[r2SCAN meta-GGA] Ag(BF4)F (#15): magnetic moment = 0.00 μ_B/atom
[r2SCAN meta-GGA] KCuF4 (#140): magnetic moment = 0.00 μ_B/atom
[r2SCAN meta-GGA] uranium monosilicide (#62): magnetic moment = 0.00 μ_B/atom
[DFT (PBE)] chalcopyrite BeCN2: magnetic moment = 0.00 μ_B/atom
[DFT (PBE)] Lu2Fe15Al2 (R-3m): magnetic moment = 1.43 μ_B/atom
[r²SCAN+U] Ca2CrSbO6 (P21/m): magnetic moment = 0.00 μ_B/atom; vs measured: Ca2CrSbO6 (P21/c): saturation moment per atom = 0.235 μB (polycrystal, 2 K, magnetization)
[DFT (PBE)] V2Pt (#194): magnetic moment = 0.00 μ_B/atom
[r2SCAN meta-GGA] Ca2Zn2SiN4 (#12): magnetic moment = 0.00 μ_B/atom
[r2SCAN meta-GGA] Mn3O4 (Cmmm): magnetic moment = 0.79 μ_B/atom; vs measured: Mn3O4 (I41/amd): saturation moment per atom = 0.267 μB (in a field of 10 kOe)
[r2SCAN meta-GGA] K2LiNbO4 (#36): magnetic moment = 0.00 μ_B/atom
[r2SCAN meta-GGA] UTc2C2 (#164) (remark: the magnetic order is undecided): magnetic moment = 0.32 μ_B/atom
[DFT (PBE)] K3Au2 (#62): magnetic moment = 0.00 μ_B/atom
[DFT (PBEsol)] Zr5Pb3O (#193): magnetic moment = 0.00 μ_B/atom
[r2SCAN meta-GGA] Yb2(BO3)F (#38): magnetic moment = 0.01 μ_B/atom
[r2SCAN meta-GGA] HfMnAl (#38): magnetic moment = 0.34 μ_B/atom
[r²SCAN+rVV10] Cs2AgCl3 (P63/mmc): magnetic moment = 0.00 μ_B/atom
[r2SCAN meta-GGA] Ba3Al5 (#166): magnetic moment = 0.00 μ_B/atom
[r²SCAN+D4] ZrCl3 (P-1): magnetic moment = 0.00 μ_B/atom
[r2SCAN meta-GGA] Cs2Pd3F12 (#115): magnetic moment = 0.01 μ_B/atom
[HSEsol] Ge3SeS5 (#9): magnetic moment = 0.00 μ_B/atom
[r²SCANh] TlZr2O5F (#8): magnetic moment = 0.00 μ_B/atom
[r²SCAN+D4] antimony oxysulfide (#56): magnetic moment = 0.00 μ_B/atom
[r2SCAN meta-GGA] magnesium silicofluoride (#14): magnetic moment = 0.00 μ_B/atom
[r2SCAN meta-GGA] ReN2 (P21/c): magnetic moment = 0.00 μ_B/atom